| Formula | Symmetry | Case | Theory | Remark | Result | experimental value |
|---|---|---|---|---|---|---|
| YRh₂Si₂ (100) | I4/mmm, #139 | 6.0 Å thin film | LDA | doubtful: it includes the strain energy of another functional's geometry | surface energy 2.37 J/m² | - |
| Pb2STe | R-3m | - | PBEsol | - | volume 29.2 Å³ per atom | - |
| rutile (TiO₂) | - | (100)-oriented surface, 6.9 Å thin film | PET-OMat-S (machine-learned potential) | - | surface energy 0.73 J/m² | TiO2 (rutile, P42/mnm): mean surface energy 2.2 J/m² (anhydrous surface) |
| MnPdGe | - | (10-10) slab, thickness ~10 Å, Pt replacing the outermost Pd atoms | r2SCAN | - | work function 4.69 eV | - |
| Ge₂SSe | Pm, #6 | 2D sheet, N = 2 layers | rev-vdW-DF2 | doubtful | ionization energy 4.95 eV | Ge2SSe (alloy, Pnma): ionisation energy 5.6 eV (XPS) |
| Ge₅SiN₈ | I-4, #82 | neutral Ge vacancy defect (site 1 of 2), 28-atom supercell, referenced to the pure elements | WC | doubtful: it includes the strain energy of another functional's geometry | formation energy 8.05 eV | - |
| diamond cubic Si | Fd-3m | (110) surface, 5.8 Å film, hydrogen-capped | vdW-DF-cx | - | ionization energy 4.95 eV | - |
| Mg₃HgGe₂Se₈ | C2, #5 | - | PBE | - | electron effective mass 0.14 electron masses | - |
| Be₄Zn₆SeS₃Te₆ | Pm, #6 | - | PBE | - | density 4.848 g/cm³; mean distance to the nearest neighbour 2.370 Å; lattice constant a 7.004 Å; lattice constant b 4.057 Å; lattice constant c 16.66 Å; β of the conventional cell 98.00 ° | - |
| TaNbO₅ (100) | Pmn2₁, #31 | 3.8 Å thin film | PBEsol | - | electron affinity 3.97 eV | - |
| Zr₂InC MAX phase | - | neutral native Zr interstitial, 32-atom supercell, referenced to the pure elements | PET-MAD-S 1.6 (machine-learned potential) | - | formation energy 3.38 eV | - |
| zincblende SiGe (110) | F-43m, #216 | slab thickness 9.9 Å, H-passivated | HSE06@PBE | - | computed band gap 1.70 eV | Si0.5Ge0.5 (alloy, amorphous): optical gap 1.43 eV (film, hydrogenated a-Si,Ge:H, about 50 at.% Ge, magnetron sputtered, Tauc plot) |
| CdO | Fm-3m | - | PBEsol | - | density of states within about 0.2 eV of the Fermi level 0.048 states/eV per atom | - |
| AlSb | F-43m | - | PBE | doubtful | mean electronic relative permittivity 12.15 | electronic permittivity 9.9 |
| AcH₂ (111) | Fm-3m, #225 | 10.1 Å thin film | r2SCAN | - | density of states within about 0.2 eV of the Fermi level 0.195 states/eV per atom | - |
| CsI | - | (110) slab, thickness ~10 Å, Rb replacing the outermost Cs atoms | HSE06 | - | ionization energy 5.66 eV | - |
| 2H-WSe₂ | - | (0001) biaxial strain, ε_∥ = +0.8% | vdW-DF-cx | - | computed widest gap near the Fermi level 0.829 eV; computed gap between filled and empty levels 0.829 eV | unstrained WSe2 (2H, P63/mmc): band gap 1.2 eV |
| calcite-type TiBO₃ | - | - | PBE | - | volume 9.6 Å³ per atom | volume 9.42 Å³/atom (diffraction) |
| orthorhombic CsPbBr₃ (010) | - | 6.8 Å thin film | LDA | - | ionization energy 5.78 eV | CsPbBr3 (Pnma): ionisation energy 5.91 eV (film, UPS) |
| InAuSb₂ | P3m1, #156 | neutral Sb antisite on the In site, 36 atoms/cell | PBEsol | - | density of states within about 0.4 eV of the Fermi level 0.498 states/eV per atom | - |
| NiSbTe4 | P2/m | neutral Ni vacancy, 24-atom cell, from the pure elements | PET-OMat-S (machine-learned potential) | - | formation energy 0.83 eV | - |
| Sn₂MoWO₁₀ | Pm, #6 | - | B3LYP | doubtful: it includes the strain energy of another functional's geometry | energy of mixing from SnWO5 and SnMoO5 in the Pmc21 structure 0.727 meV/atom | - |
| Y₂Bi₂Se₃Te₃ | Cm, #8 | - | LDA | - | hole mass (harmonic mean over directions) 0.362 m_e | - |
| BaSe₂ | C2/c, #15 | - | PET-MAD-S 1.6 (machine-learned potential) | - | volume 33.7 Å³ per atom | volume 33.10 Å³/atom (diffraction) |
| CdZnSnO4 | Imma | neutral Zn vacancy, 28-atom cell | PBEsol | - | net spin moment of the cell 1.999 μB; largest spin moment on one atom 0.294 μB | - |
| Co₂PtAl | Pmmm, #47 | - | PBEsol | - | magnetic moment 0.61 μB per atom | - |
| VCoSi | Pnma, #62 | - | PBEsol | - | formation energy -0.67 eV per atom | - |
| ScGa₂AlO₆ | R3, #146 | neutral Al antisite on the Sc site, 40 atoms/cell | PBE | - | mean outward shift of the defect site's first shell of neighbours -0.128 Å; largest shift of a host atom 0.180 Å | - |
| NbB2 | - | (11-20) film, about 9 Å thick, with W for the outermost Nb | PBEsol | - | density of states within about 0.2 eV of the Fermi level 0.403 states/eV per atom | - |
| CsAgF₃ | I4/mcm, #140 | neutral Cs vacancy defect, 30 atoms/cell | PBEsol | - | density of states within about 0.4 eV of the Fermi level 0.217 states/eV per atom | - |
| β-brass (CuZn) | - | - | MACE-MPA-0 (machine-learned potential) | - | volume 13.0 Å³ per atom | volume 12.77 Å³/atom (diffraction) |
| TiSn₂Se₆ | R-3, #148 | 2D sheet, N = 2 layers | PBE | - | computed band gap 0.00 eV | - |